CaOCl (space group C2/m) was studied in HISS, where its computed minimum vertical band gap equals 6.481 eV and its reciprocal of the direction-averaged inverse hole effective mass equals 2.205 m₀.
Experimentally, bulk ZrO2 (monoclinic, P21/c) has a smallest direct gap of 5.3 eV (electron energy loss spectroscopy). Within LDA, the (010) surface of ZrO2 (space group C2/m) (16.3 Å film) is found to have a computed minimum vertical band gap of 3.674 eV.
TcP₃ (space group Pnma) was studied in HSE06, where its computed minimum vertical band gap equals 0.957 eV.
The (112̄0) surface of CdGaSbSe (space group R3m) (15.1 Å thick) was studied in HSE06, where its computed minimum vertical band gap equals 1.485 eV.
Within HSE06, the (001) surface of ScGa₂AlO₆ (space group C2/c) (5.2 Å thick) is found to have a computed minimum vertical band gap of 4.398 eV.
A slab model of the (101̄0) surface of Na₃Ba₃As₂Bi (~7 Å thick, indexed on the ordered crystal's axes, outermost Ba replaced by Ca) was studied in HISS, where its computed minimum vertical band gap equals 0.703 eV.
The (010) surface of Cu₂SiS₂Se (space group Imm2) (22.0 Å thick) was studied in HSE06, where its computed minimum vertical band gap equals 1.429 eV.
Within HISS, the (010) surface of Rb₂LiVS₄ (space group Fddd) (16.3 Å thick) is found to have a computed minimum vertical band gap of 2.541 eV.